{"compound": "jacobsite (Fe₂MnO₄)", "method": "GGA-PBE", "volume per atom [Å^3/atom]": 10.8, "measured": "volume 10.96 Å³/atom (diffraction)"}
{"compound": "skutterudite IrAs₃", "method": "r²SCAN", "enthalpy of formation [eV atom⁻¹]": -0.50}
{"compound": "rhombohedral perovskite AlLaO₃", "method": "PBE0", "C33 [GPa]": 399, "C44 [GPa]": 123, "C66 [GPa]": 105, "measured": "C33 411 GPa (Brillouin scattering and ultrasound), C44 121 GPa (Brillouin scattering and ultrasound), C66 93 GPa (Brillouin scattering and ultrasound)"}
{"compound": "rutile MnF2", "space_group": "P42/mnm", "system": "on the r2SCAN+U structure", "method": "r²SCAN+U with independent particles and HSE06's gap, where absorption reaches 1 per μm", "calculated optical gap [eV]": 5.65, "measured": "band gap 9.0 eV (rutile)"}
{"compound": "pyrite-type MnSe2", "space_group": "Pa-3", "method": "r²SCAN+D3", "remark": "D3 may have made this false", "enthalpy of formation [eV atom⁻¹]": -0.68, "measured": "formation enthalpy -40 kcal/mol"}
{"compound": "Al₂MnO₄ spinel", "method": "revPBE+D3", "remark": "D3 may have made this false", "enthalpy of formation [eV atom⁻¹]": -2.58, "measured": "formation enthalpy -3.106 eV/atom (spinel, 298 K)"}
{"compound": "cubic SrCl₂", "method": "r²SCANh", "static relative permittivity": 7.2, "measured": "static permittivity 9.19 (298 K)"}
{"compound": "Cr", "space_group": "Im-3m", "method": "r²SCAN+D4", "longitudinal acoustic velocity (v_L) [km/s]": 6.43, "transverse sound velocity [km/s]": 4.31, "Debye temperature T_D [K]": 598, "measured": "longitudinal speed of sound 6.61 km/s (at 293 K), transverse speed of sound 4.03 km/s (polycrystal, 293 K), Debye temperature 630 K (low-temperature value)"}
{"compound": "HfPbO₃", "space_group": "Pbam, orthorhombic", "method": "PBE0", "isotropic shear modulus [GPa]": 78.0, "E_iso [GPa]": 195, "Poisson's ratio (polycrystalline average)": 0.248, "C11 [GPa]": 190, "C12 [GPa]": 79.3, "C13 [GPa]": 59.8}
{"compound": "CsScSe₂O₆", "space_group": "Pnma, orthorhombic", "method": "PBE0", "calculated smallest direct gap [eV]": 6.68, "measured": "optical gap 5.2 eV (298 K, UV-vis diffuse reflectance)"}
{"compound": "K2EuGeSe5", "space_group": "P21/c", "system": "on the r2SCAN+rVV10 structure", "method": "B3LYP", "calculated energy gap [eV]": 1.80, "measured": "band gap 1.84 eV (monoclinic)"}
{"compound": "hexagonal Na3Sb", "space_group": "P63/mmc", "system": "on the r2SCAN+rVV10 structure", "method": "G0W0@r²SCAN, plus r²SCAN's shift by spin-orbit coupling", "calculated energy gap [eV]": 1.32, "measured": "band gap 1.1 eV (hexagonal, Na3As type, n-type)"}